Calculated properties

Q: What does MACE-MPA-0 (machine-learned potential) give for GaCuNiCo (space group #216) (remark: without LO-TO splitting)?
A: The maximum zone-center phonon frequency (no LO-TO splitting) is 215 cm⁻¹.

Task: estimate the DFT (PBE) result for BiNa3O4 (space group #65) (-2.4% biaxial strain in the (001) plane) (remark: doubtful: the result may have an error that comes from the set-up or the analysis; without LO-TO splitting).
Answer: maximum zone-center phonon frequency (no LO-TO splitting) 537 cm⁻¹

Task: estimate the PET-MAD-S 1.6 (machine-learned potential) result for In3PAsSb (space group #156) (remark: without LO-TO splitting).
Answer: maximum zone-center phonon frequency (no LO-TO splitting) 300 cm⁻¹

Q: What does r2SCAN meta-GGA give for Al2PAs (space group #156) (+1.5% uniaxial strain along [11-20], other dimensions held) (remark: without LO-TO splitting)?
A: The maximum zone-center phonon frequency (no LO-TO splitting) is 463 cm⁻¹.

Q: What does DFT (PBEsol) give for Cu2O (space group #224) (+2.4% biaxial strain in the (110) plane) (remark: without LO-TO splitting)?
A: The maximum zone-center phonon frequency (no LO-TO splitting) is 657 cm⁻¹.
In experiments on unstrained Cu2O (cuprite, Pn-3m), the highest zone-centre phonon is 605 cm⁻¹ (single crystal, infrared reflectance with Kramers-Kronig transformation).

Task: estimate the PET-OMAD-S (machine-learned potential) result for LiC6 (space group #191) (remark: without LO-TO splitting).
Answer: maximum zone-center phonon frequency (no LO-TO splitting) 1399 cm⁻¹
As measured, it has a highest zone-centre phonon of 1595 cm⁻¹ (Raman).

Q: What does DFT-LDA give for SbBAs2 (space group #164) (remark: without LO-TO splitting)?
A: The maximum zone-center phonon frequency (no LO-TO splitting) is 805 cm⁻¹.

Q: What does DFT (PBEsol) give for half-Heusler SnAuSc (space group #216) (-1.5% uniaxial strain along [001]) (remark: without LO-TO splitting)?
A: The maximum zone-center phonon frequency (no LO-TO splitting) is 211 cm⁻¹.

Q: What does DFT (PBE) give for Sr2NBr (space group #166) (on the lattice of Sr2NCl) (remark: without LO-TO splitting)?
A: The maximum zone-center phonon frequency (no LO-TO splitting) is 374 cm⁻¹.

Q: What does DFT (PBEsol) give for TaSbO5 (space group #6) (-1.5% biaxial strain in the (001) plane) (remark: without LO-TO splitting)?
A: The maximum zone-center phonon frequency (no LO-TO splitting) is 938 cm⁻¹.

Task: estimate the DFT (PBEsol) result for rock-salt HfN (space group #225) (at 6 GPa) (remark: without LO-TO splitting).
Answer: maximum zone-center phonon frequency (no LO-TO splitting) 523 cm⁻¹

Task: estimate the PET-OMat-S (machine-learned potential) result for AlGaNi8Y2 (space group #65) (remark: without LO-TO splitting).
Answer: maximum zone-center phonon frequency (no LO-TO splitting) 401 cm⁻¹

Task: estimate the DFT (PBE) result for Co4RuSi10 (space group #71) (remark: without LO-TO splitting).
Answer: maximum zone-center phonon frequency (no LO-TO splitting) 411 cm⁻¹

Task: estimate the MACE-MPA-0 (machine-learned potential) result for KScPb2S6 (space group Amm2) (remark: without LO-TO splitting).
Answer: maximum zone-center phonon frequency (no LO-TO splitting) 450 cm⁻¹

Task: estimate the DFT (PBE) result for HfGeO4 (space group I41/a) (+2.25% uniaxial strain along [110]) (remark: without LO-TO splitting).
Answer: maximum zone-center phonon frequency (no LO-TO splitting) 740 cm⁻¹

Task: estimate the PBE+D3(BJ) result for SnSSe (space group #164) (-2.4% biaxial strain in the (0001) plane) (remark: without LO-TO splitting).
Answer: maximum zone-center phonon frequency (no LO-TO splitting) 337 cm⁻¹